Within r2SCAN meta-GGA, the (101) surface plane of Ti$_4$Fe$_5$Ga [P4/mmm, #123] (8.6 Å film) (remark: doubtful) is found to have an electronic density of states near the Fermi level (within about 0.2 eV) of 0.620 states/eV per atom, a spin polarisation in the vicinity of the Fermi level of -5.82 % and a maximum local spin moment of 3.014 μ_B.
Within HISS, the (10$\bar{1}$0) surface plane of PdSn [P6$_3$/mmc, #194] (10.6 Å film) is found to have an electronic density of states near the Fermi level (within about 0.2 eV) of 0.401 states/eV per atom.
Within DFT (PBEsol), the (0001) surface plane of TiCo$_3$ [P6$_3$/mmc, #194] (6.2 Å film) is found to have an electronic density of states near the Fermi level (within about 0.2 eV) of 1.130 states/eV per atom, a spin polarisation in the vicinity of the Fermi level of -53.41 % and a maximum local spin moment of 1.276 μ_B.
Within r2SCAN meta-GGA, the (11$\bar{2}$0) surface plane of RuIrNi$_2$Al$_4$ [R$\bar{3}$m, #166] (4.1 Å film) is found to have an electronic density of states near the Fermi level (within about 0.2 eV) of 0.575 states/eV per atom.
A (001) film of CuSn$_2$ (about 12 Å thick, with Al for the outermost Sn) was studied in HSE12 (remark: doubtful), where its electronic density of states near the Fermi level (within about 0.2 eV) equals 0.390 states/eV per atom.
The (100) surface of RhPtNi2 [I-4m2] (3.6 Å film) was studied in optB88-vdW, where its electronic density of states near the Fermi level (within about 0.2 eV) equals 1.834 states/eV per atom and its maximum local spin moment equals 0.816 μ_B.
The (001) surface plane of Ba$_2$GaSe [Cmcm, #63] (6.8 Å film) was studied in r2SCAN meta-GGA, where its electronic density of states near the Fermi level (within about 0.2 eV) equals 0.515 states/eV per atom.
The (100) surface plane of ScZr$_2$Ni$_2$ [P4/mbm, #127] (3.6 Å film) was studied in r2SCAN+rVV10, where its electronic density of states near the Fermi level (within about 0.2 eV) equals 1.154 states/eV per atom.
Within HSE06 hybrid DFT, a sheet of Nb$_4$GeSe$_8$ [C2/m, #12] (2 layers) is found to have an electronic density of states near the Fermi level (within about 0.2 eV) of 0.381 states/eV per atom.
Within r2SCAN meta-GGA, the (11$\bar{2}$0) surface plane of BaIr [R$\bar{3}$m, #166] (6.5 Å film) is found to have an electronic density of states near the Fermi level (within about 0.2 eV) of 0.585 states/eV per atom, a spin polarisation in the vicinity of the Fermi level of 33.59 % and a maximum local spin moment of 0.280 μ_B.
Within r2SCAN+SOC, the (100) surface of YSc2ZrSb2 [I4mm] (8.3 Å film) is found to have an electronic density of states near the Fermi level (within about 0.2 eV) of 1.073 states/eV per atom.
Within r2SCAN meta-GGA, V$_2$CS [R$\bar{3}$m, #166] is found to have an electronic density of states near the Fermi level (within about 0.2 eV) of 0.633 states/eV per atom, an average v$_F$ of 2.912 10⁵ m/s, a Voigt–Reuss–Hill shear modulus of 113.2 GPa, a Young's modulus (Voigt–Reuss–Hill average) of 284.1 GPa, a C11 of 322.0 GPa and a C12 of 68.16 GPa.
A (111) film of La$_6$CSb$_2$ (about 12 Å thick (on the ordered crystal's own axes)) was studied in PBEsol+SOC, where its electronic density of states near the Fermi level (within about 0.2 eV) equals 1.220 states/eV per atom.
Within r2SCAN meta-GGA, a sheet of NbFeSe$_2$ [P2$_1$/c, #14] (2 layers) is found to have an electronic density of states near the Fermi level (within about 0.2 eV) of 0.268 states/eV per atom, a spin polarisation in the vicinity of the Fermi level of 1.45 % and a maximum local spin moment of 2.576 μ_B.
Within DFT (PBEsol), Hf$_3$Ti$_2$C$_2$N$_3$ [Imm2, #44] is found to have an electronic density of states near the Fermi level (within about 0.2 eV) of 0.302 states/eV per atom, a Voigt–Reuss–Hill shear modulus of 189.5 GPa, a Young's modulus (Voigt–Reuss–Hill average) of 460.2 GPa, a Voigt-Reuss-Hill Poisson ratio ν$_{VRH}$ of 0.215, a longitudinal sound speed in the polycrystalline material of 7.018 km/s and a polycrystalline transverse sound velocity of 4.231 km/s. In the lab, Hf3Ti2C2N3 (alloy, Fm-3m) shows a Poisson's ratio of 0.2 (sound velocity).
Within DFT-LDA, a (100) film of CaMg$_2$Cu$_4$ (about 13 Å thick (on the ordered crystal's own axes)) is found to have an electronic density of states near the Fermi level (within about 0.2 eV) of 0.440 states/eV per atom.